Simulation summary

compound  symmetry  system  functional  remark  result  measured
Ag₂Cr₂O₇  P1̄  Pb_Ag (5-fold site), site fraction 1/8  HSE06 hybrid DFT  -  calculated HOMO-LUMO energy gap ΔE_HL 1.740 eV; total magnetization of the cell 1 Bohr magnetons; highest spin moment of any atom 0.976 Bohr magnetons  -
NiSbTe(001) surface  P2₁3  d_slab = 6.3 Å  N12  doubtful: it includes the strain energy of another functional's geometry  surface energy per unit area 0.51 J/m²  -
La8IrPt5  I-4  neutral La vacancy (next to 3 Pt), 28-atom cell  HISS  -  density of electronic states g(E) within roughly 0.4 eV on either side of the Fermi level 0.570 states/eV per atom  -
AuPd₂InSn₂  P3̄m1  -  DFT (PBEsol)  without LO-TO splitting  highest optical phonon frequency at Γ 166 cm^-1  -
TiMoAl₂(010) surface  Imm2  d_slab = 8.4 Å  mBEEF  -  density of electronic states g(E) within roughly 0.2 eV on either side of the Fermi level 0.693 states/eV per atom  -
Mn₃Au₄(110) surface  I4/mmm  d_slab = 9.3 Å  DFT (PBEsol)  not the ground state  density of electronic states g(E) within roughly 0.2 eV on either side of the Fermi level 0.562 states/eV per atom; spin polarization around the Fermi energy -37.50 %; highest spin moment of any atom 4.054 Bohr magnetons  -
RuPtNi₂Al₂  P4mm  -  DFT (PBEsol)  -  frequency of the lowest Γ-point optical mode (negative values denote imaginary frequencies) 108.8 cm^-1  -
KCO₂H(100) surface  Cmcm  d_slab = 8.8 Å  HLE17  -  electron affinity 3.49 eV  -
Ti₂CGe  R3̄m  neutral Ge_Ti, 28-atom cell, μ_i = μ_i(pure element)  r2SCAN meta-GGA  -  E_form 4.00 eV  -
La₉Ga₄(101) surface  I4/m  d_slab = 4.7 Å  MACE-MPA-0 (machine-learned potential)  -  surface energy per unit area 0.74 J/m²  -
In₂Ga₂AlAs₅  I4̄m2  -  DFT (PBEsol)  -  Debye temperature from elastic constants 293.0 K  -
Ga₂Al  P4/mmm  neutral Alᵢ, cell size N_atoms = 54  r2SCAN+SOC  -  density of electronic states g(E) within roughly 0.4 eV on either side of the Fermi level 0.356 states/eV per atom  -
YCo₂In(001) surface  Pmma  d_slab = 14.1 Å  DFT (PBEsol)  -  surface energy per unit area 0.91 J/m²  -
Pd₃In  Pm3̄m  W_In, site fraction 1/8  r2SCAN meta-GGA  -  cell length a 3.990 Å; mean dopant–neighbour distance over the 12 closest atoms 2.749 Å; atomic volume change ΔΩ/Ω_0 -1.082 %  -
KYIn₂Br₆  R3  neutral Y_In (site 2 of 2), cell size N_atoms = 30  DFT (PBEsol)  -  total magnetization of the cell 2 Bohr magnetons; highest spin moment of any atom 0.317 Bohr magnetons  -
CdZn₃S₄(112̄0) surface  R3m  d_slab = 7.7 Å  DFT-LDA  doubtful: it includes the strain energy of another functional's geometry  surface energy per unit area 0.52 J/m²  -
Mo₂Se₃Te  P3m1  -  r2SCAN+rVV10  -  calculated largest eigenvalue gap in the neighborhood of the Fermi level 0.783 eV; calculated HOMO-LUMO energy gap ΔE_HL 0.783 eV  Mo2Se3Te (alloy, P63/mmc): optical gap = 1.42 eV (1 layer, photoluminescence peak)
MgY6Ru5  Immm  -  r2SCAN+SOC  doubtful: it includes the strain energy of another functional's geometry  heat of formation -0.30 eV atom⁻¹  -
IrCo₆Ni₅  Cmmm  Pd_Co (next to 4 Co, 2 Ir and 6 Ni), site fraction 1/18  r2SCAN meta-GGA  -  substitution energy E_sub 0.31 eV  -
CrMo₂WPt₄Pd₄  Pmm2  -  DFT (PBEsol)  -  density 15.59 g/cm3; average nearest-neighbour interatomic distance 2.694 Å; cell length a 2.737 Å; lattice parameter b 3.885 Å; lattice parameter c 16.37 Å; average nearest-neighbor distance around W (CN = 12) 2.738 Å  -
Nb₃WMo₈  Immm  -  r2SCAN meta-GGA  -  volume per atom 16.2 Å3/atom  -
LaPtCu4  F-43m  Zn substituting for Pt, 1 in 4  r2SCAN+SOC  -  density of electronic states g(E) within roughly 0.4 eV on either side of the Fermi level 0.446 states/eV per atom  -
V5Al3  I-4m2  (100) surface, 7.4 Å film  r2SCAN meta-GGA  -  calculated electronic band gap 0.00 eV  -
IrRu4Ni3  P2/m  -  r2SCAN+rVV10  -  density of electronic states g(E) within roughly 0.4 eV on either side of the Fermi level 1.230 states/eV per atom  -
La₄Ga₂Al  R3̄m  -  DFT (PBEsol)  -  density of electronic states g(E) within roughly 0.4 eV on either side of the Fermi level 0.912 states/eV per atom  -
FeMnAl₂  P4/mmm  -  HSE06 hybrid DFT  -  density of electronic states g(E) within roughly 0.4 eV on either side of the Fermi level 0.308 states/eV per atom; spin polarization around the Fermi energy -43.05 %; highest spin moment of any atom 3.639 Bohr magnetons  -
La4AgAu3  Pm  -  rMS-RPBEl  doubtful: it includes the strain energy of another functional's geometry  formation energy referenced to the Pnma phases of LaAu and LaAg -3.392 meV per atom  -
Fe₅Ge₃  Im3̄m  -  r2SCAN meta-GGA  doubtful  heat of formation 0.17 eV atom⁻¹  -
PdNi₃(010) surface  C2/m  d_slab = 6.4 Å  r2SCAN meta-GGA  -  total magnetic moment per atom 0.74 μ_B/atom  -
LaRhP  P6₃/mmc  -  HSE06 hybrid DFT  -  calculated electronic band gap 0.00 eV  LaRhP (I41md): band gap = 0 eV (a metal, no gap)
Pd₈AgGa₂  C2/m  -  PET-OMAD-S (machine-learned potential)  -  K_0 166 GPa  -
BaMo₃Te₃(0001) surface  P6₃/m  d_slab = 11.4 Å  DFT (PBEsol)  -  density of electronic states g(E) within roughly 0.2 eV on either side of the Fermi level 0.587 states/eV per atom  -